DFT results

| Crystal | Symmetry | Theory | Bulk modulus [GPa] | experiment |
|---|---|---|---|---|
| YScSe₃ | Pnma | r2SCAN+rVV10 | 70 | - |
| MnFeGa | Pnma | r2SCAN | 125 | - |
| NaGaTe2 | I4/mcm | r2SCAN+rVV10 | 27 | - |
| A15 Mo₃Ir | - | r2SCAN | 299 | - |
| Ti₃ZnN | Cmcm | r2SCAN+rVV10 | 164 | - |
| Fe₂O₂(TeO₃) | P2₁/c | r2SCAN+U | 102 | - |
| Sc₄GaTe | Pnma | r2SCAN | 71 | - |
| CuPt₂Se₄ | Fd3̄m | r2SCAN+rVV10 | 97 | - |
| Ga₂SiO₅ | P1̄ | r2SCAN | 171 | - |
| Ag₂CdSiSe₂S₂ | C2 | r2SCAN | 56 | - |
| MgHf3N4 | Pm-3m | r2SCAN | 260 | - |
| Sc₆MgIr₅ | Immm | r2SCAN | 151 | - |
| Na₂MnS₂ | Ibam | r2SCAN+rVV10 | 37 | - |
| Ti₃V | Cmcm | r2SCAN | 114 | - |
| TaCoP | Pnma | r2SCAN | 265 | - |
| H₁₀B₂N₂ | Pc | r2SCAN | 14 | - |
| Sc₂Hf₃Ge₄ | Pnma | r2SCAN | 114 | - |
| CaCoF₆ | R3̄ | r2SCAN+U | 23 | - |
| TiTaSbO₆ | P1̄ | r2SCAN | 120 | - |
| Hf6ON2 | P-31m | r2SCAN | 194 | - |
| CdAlSbSe | I212121 | r2SCAN+rVV10 | 50 | - |
| Ga₃BO₆ | Pnma | r2SCAN | 213 | - |
| Pd₃As | I4̄ | r2SCAN | 164 | - |
| Mn14FeGa | Cmmm | r2SCAN | 86 | - |
| Y₂Pd₇Al₁₂ | P6̄ | r2SCAN | 125 | - |
| KTbGeS₄ | P2₁ | r2SCAN | 26 | - |
| TlBa₂TaO₆ | Fm3̄m | r2SCAN | 146 | - |
| SrCeO3 | Pnma | r2SCAN+rVV10 | 126 | bulk modulus 110.1 GPa (orthorhombic perovskite (Pbnm), powder, equation of state) |
| Al₈BiP₇ | F4̄3m | r2SCAN | 82 | - |
| Ba₅Zn₃Ga₂Pb | P6̄m2 | r2SCAN | 29 | - |
| MoSi2-type Ti₂Zn | I4/mmm | r2SCAN | 122 | - |
| PbCu₆O₂(SeO₃)₂Cl₅ | C2/m | r2SCAN+U | 33 | - |